Calculated properties

Formula  Symmetry  System  Theory  Remark  Result  experiment
rhombohedral bismuth telluride  R$\bar{3}$m, no. 166  -  G0W0@r2SCAN (with r2SCAN's spin-orbit coupling added)  -  calculated minimum direct band gap (G0W0+SOC) 0.50 eV; calculated E$_{g}$,dir − E$_{g}$ (G0W0+SOC) 0.18 eV  -
3R-niobium disulfide  R3m, no. 160  -  r2SCAN+D4  -  bulk modulus B$_{0}$ 48 GPa  bulk modulus = 57 GPa (3-layer polytype, powder X-ray diffraction in a diamond anvil cell to 14 GPa)
monoclinic Ca$_{16}$BiSi$_{7}$O$_{31}$F  Cm, no. 8  -  PBE0  -  D$_{calc}$ 3.31 g/cm³; signed distance to the hull of all other phases (positive above) 23 meV atom⁻¹  -
orthorhombic Ti$_{2}$Mn$_{2}$GeAs  Pmc2$_{1}$, no. 26  -  r2SCAN  -  E$_{f}$ -0.7 eV atom⁻¹  -
Ba3Fe2O7  Ccce  -  r2SCAN+U  -  largest atom-resolved magnetic moment 3.36 μB; magnetization 0.55 T; energy gain of the FM state over the most stable alternative spin configuration 1 meV per magnetic atom  -
tetragonal barium strontium indium oxide (Ba$_{3}$SrIn$_{4}$O$_{10}$)  P4$_{2}$/mmc, no. 131  (100) surface plane  r2SCAN  -  specific surface energy 1.0 J/m²  -
SrCuAl3  I4mm  (103) surface  r2SCAN  -  specific surface energy 1.1 J/m²  -
galena (lead sulfide)  -  -  r2SCAN+rVV10  -  D$_{calc}$ 7.56 g/cm³; cohesive energy per atom 3.74 eV atom⁻¹  density = 7.6 g/cm³ (rock salt, 300 K), cohesive energy = 574.2 kJ/mol (standard enthalpy of atomisation at 298 K)
orthorhombic mercury zinc tin phosphide (Hg$_{2}$Zn$_{3}$Sn$_{5}$P$_{10}$)  Fdd2, no. 43  -  r2SCAN+rVV10  -  D$_{calc}$ 5.32 g/cm³; signed distance to the hull of all other phases (positive above) 20 meV atom⁻¹; cohesive energy per atom 3.13 eV atom⁻¹  -
tetragonal Rb$_{2}$MgHfO$_{2}$F$_{4}$  P4/mmm, no. 123  -  r2SCAN  -  self-trapping energy for holes 0.56 eV; STH level depth 1.67 eV  -
tetragonal Pt-Zn-Al compound Pt$_{2}$ZnAl  I4/mmm, no. 139  -  r2SCAN  -  D$_{calc}$ 14.11 g/cm³; signed distance to the hull of all other phases (positive above) 27 meV atom⁻¹; cohesive energy per atom 4.94 eV atom⁻¹; DOS(E$_{F}$) 0.20 per eV per atom  -
α-quartz beryllium fluoride (01$\bar{1}$1)  P3$_{1}$21, no. 152  -  r2SCAN+rVV10  -  specific surface energy 0.9 J/m²  -
tetragonal Mg-Rh-Pd-Pb compound Mg$_{5}$RhPd$_{5}$Pb  P4/nmm, no. 129  -  r2SCAN  -  E$_{f}$ -0.6 eV atom⁻¹  -
Ti2FeCo3Ge2  Pn-3m  (110) surface  r2SCAN  -  specific surface energy 2.1 J/m²  -
tetragonal tungsten phosphide (W$_{2}$P)  P4/nmm, no. 129  -  vdW-DF-cx  -  volume 15 Å³ per atom  -
monoclinic Sc$_{2}$Ge$_{3}$Br$_{12}$  Pm, no. 6  -  r2SCAN+rVV10  -  bulk modulus B$_{0}$ 16 GPa  -
tetragonal magnesium cadmium zinc sulfide (MgCdZn$_{2}$S$_{4}$)  I$\bar{4}$, no. 82  -  r2SCAN+rVV10  -  magnetic moment per atom 0.0 Bohr magnetons per atom  -
NaPb2BiSe2S2  R-3m  -  r2SCAN+rVV10  -  shear modulus μ 24 GPa; Young modulus 61 GPa  -
trigonal scandium vanadium telluride (ScVTe$_{2}$)  P$\bar{3}$m1, no. 164  -  r2SCAN+rVV10  -  magnetic moment per atom 0.6 Bohr magnetons per atom  -
hexagonal rubidium scandium oxide (RbSc$_{15}$O$_{4}$)  P$\bar{6}$m2, no. 187  -  r2SCAN  -  shear modulus μ 48 GPa; Young modulus 119 GPa  -
monoclinic calcium lanthanum iron arsenide (Ca$_{3}$LaFe$_{8}$As$_{8}$)  C2/m, no. 12  (11$\bar{1}$) surface plane  r2SCAN  -  specific surface energy 0.7 J/m²  -
tetragonal Pd-Cu-Ga compound Pd$_{5}$Cu$_{2}$Ga (111)  P4/mmm, no. 123  -  r2SCAN  -  specific surface energy 1.6 J/m²  -
tetragonal iridium gallium boride (Ir$_{4}$Ga$_{8}$B)  I4$_{1}$/acd, no. 142  (102) surface plane  r2SCAN  on (102), next to Ir  r2SCAN energy of H$_{2}$ fragments coadsorbed on neighboring sites -0.78 eV  -
KIrS2  P-3m1  -  r2SCAN  -  E$_{f}$ -0.9 eV atom⁻¹  -